DFT results

In the lab, unstrained MnTe (hexagonal NiAs type, P63/mmc) shows an ordered moment of 4.8 μB (for Mn, neutron diffraction). We ran DD-RSH-CAM on orthorhombic manganese telluride (space group Cmc2₁, No. 36) (-2.4% biaxial strain parallel to (100)) and found that its largest local spin magnetic moment μ_spin is 4.616 μ_B. We ran HISS on tetragonal SrHfPd₂ (space group P4/mmm, No. 123) and found that its computed bandgap energy is 0.0 eV. When trigonal MgCd₃Zn₂Se₆ (space group P3m1, No. 156) (+0.8% biaxial strain parallel to (11-20)) is calculated with PET-OMat-S (machine-learned potential) (remark: without LO-TO splitting), the maximum zone-center phonon frequency (no LO-TO splitting) is 290 cm^-1. We ran HSE06 on orthorhombic CuP (space group Cmcm, No. 63) and found that its computed bandgap energy is 0.0 eV. When hexagonal ordered ScTe₀.₅Se₀.₅ (space group P-6m2, No. 187) (uniaxial strain ε = +4.5% along [0001]) is calculated with r²SCAN, the room-temperature resistivity is 56 micro-ohm cm. We ran PBEsol on monoclinic SrLi₂GeS₂Se₂ (space group C2, No. 5) (under biaxial strain of +2% in the (001) plane, other dimensions fixed) and found that its energy relative to the unstrained structure is 5.336 meV atom⁻¹ and its half-trace of the in-plane stress tensor (compression negative) is 1.860 GPa. We ran PBEsol+D3 on monoclinic NaLiZn₂I₆ (space group Cm, No. 8) and found that its computed bandgap energy is 2.4 eV. We ran PBEsol on tetragonal TiGa₂Al (space group I4/mmm, No. 139) and found that its bulk modulus is 112 GPa. We ran r²SCAN on GaIn4As3P2 (space group R3m) (at 3 GPa) (remark: without LO-TO splitting) and found that its maximum zone-center phonon frequency (no LO-TO splitting) is 347 cm^-1. We ran PET-OMAD-S (machine-learned potential) on NbZn2Al3 (space group P4/mmm) and found that its bulk modulus is 96 GPa. We ran SevenNet-l3i5 (machine-learned potential) on monoclinic Cd₄STeSe₂ (space group Pc, No. 7) and found that its polycrystalline shear modulus in the Voigt-Reuss-Hill approximation is 13.09 GPa, its polycrystalline Young's modulus (Hill) is 35.74 GPa, its max. Γ phonon freq. (computed cell) is 241.8 cm^-1, its mixing energy relative to Cd₄SSe₃ and Cd₄STe₃ in the Pmn21 structure is 4.872 meV atom⁻¹, its isotropic Poisson ratio (VRH) is 0.365 and its speed of sound (longitudinal, polycrystalline) is 3.429 km/s. When tetragonal Ba₂Lu₂O₅ (space group P4/mmm, No. 123) (-1.5% biaxial strain parallel to (001)) is calculated with MACE-MPA-0 (machine-learned potential), the energy relative to the unstrained structure is 5.983 meV atom⁻¹ and the half-trace of the in-plane stress tensor (compression negative) is -3.686 GPa.